According to r2SCAN+SOC, a neutral Al-on-Ag antisite (5-fold site) in Sr2AuAg3Al4 (space group P-4m2) (30-atom cell) has a density of states N(E) averaged over approximately EF ± 0.4 eV of 0.423 states/eV per atom.
Experiment gives Y2Cu2O5 (Pna21) a formation enthalpy of -2210 kJ/mol, or -2.545 eV/atom (powder, 298.15 K). At the r2SCAN+D3(BJ) level, monoclinic Y2Cu2O5 (space group C2/m) shows a ΔHf of -2.44 eV atom⁻¹.
According to r2SCAN+rVV10, tetragonal MgZnO2 (space group P4/nmm) has a ΔHf of -2.31 eV atom⁻¹.
According to PET-MAD-S 1.6 (machine-learned potential), tetragonal BSi2As (space group I-42d) has a C44 of 96.38 GPa, a Poisson's ratio (Voigt–Reuss–Hill average) of 0.211, an empirical-model Hv of 11.53 GPa, a longitudinal acoustic velocity (polycrystalline average) of 7.579 km s⁻¹, a transverse acoustic velocity vT in polycrystalline form of 4.588 km s⁻¹ and a Debye characteristic temperature from elastic data of 596.2 K.